Computed values

compound	space group	functional	remark	V/N [Å³/atom]	experiment
monoclinic HgZn4SeTe4	Cm, monoclinic	DFT-PBEsol	-	28.1	-
PdAuAl2	Pmn21	DFT (r2SCAN)	-	16.2	-
orthorhombic MgAu6Zn5	Immm, orthorhombic	SevenNet-l3i5 (machine-learned potential)	doubtful: it relaxed to a cell whose proportions differ from the given one's by over 8%	16.5	-
monoclinic PbCd3Se4	Cm, monoclinic	PET-MAD-S 1.6 (machine-learned potential)	-	29.4	-
tetragonal Ta8V8Fe5Co3	P422, tetragonal	hybrid DFT (HSE06)	-	13.9	-
orthorhombic Mn7As2P2	Amm2, orthorhombic	DFT-PBEsol	-	12.3	-
monoclinic Sr2ZnPBi	P2_1/m, monoclinic	DFT (r2SCAN)	-	31.1	-
cubic CsRbNb2N4	F-43m, cubic	HSEsol	-	21.2	-
ZnHgSSe	Cc	DFT-PBEsol	-	23.7	-
Cs2AuMnBr6	I4/mmm	PET-OMat-S (machine-learned potential)	-	36.6	-
cubic CaMgYZn	F-43m, cubic	r2SCAN+SOC	-	25.9	-
tetragonal Zr4IrPt	P4/mcc, tetragonal	PET-MAD-S 1.6 (machine-learned potential)	-	20.3	-
monoclinic ordered Hf1.25Zr0.75N	Cm, monoclinic	DFT (r2SCAN)	-	15.8	-
cubic KRbReBr6	F-43m, cubic	PET-OMat-S (machine-learned potential)	not the ground state	34.5	-
YPt2Cu	I4/mmm	DFT-PBEsol	-	16.5	-
monoclinic Mg8Rh3Au	C2/m, monoclinic	PET-MAD-S 1.6 (machine-learned potential)	-	17.1	-
Cd2Hg2SSe3	P3m1	MACE-MPA-0 (machine-learned potential)	-	29.6	-
CaPtO3	P6322	DFT (LDA)	-	13.2	CaPtO3 (Cmcm): volume 11.40 Å³/atom (diffraction)
trigonal CoTeS	P3m1, trigonal	rVV10	-	19.6	-
Al3BAsP3	Cm	GFN1-xTB (tight binding)	-	19.0	-
monoclinic Y2CuAl3	Cm, monoclinic	MACE-MPA-0 (machine-learned potential)	-	20.4	-
tetragonal Ni8Cu	I4/mmm, tetragonal	DFT-PBEsol	-	10.5	-
wurtzite LiI	-	optB88-vdW	-	33.5	LiI (Fm-3m): volume 27.00 Å³/atom (diffraction)
Cd2ZnS2Te	P3m1	PET-OMAD-S+D3(BJ) (machine-learned potential)	-	24.9	-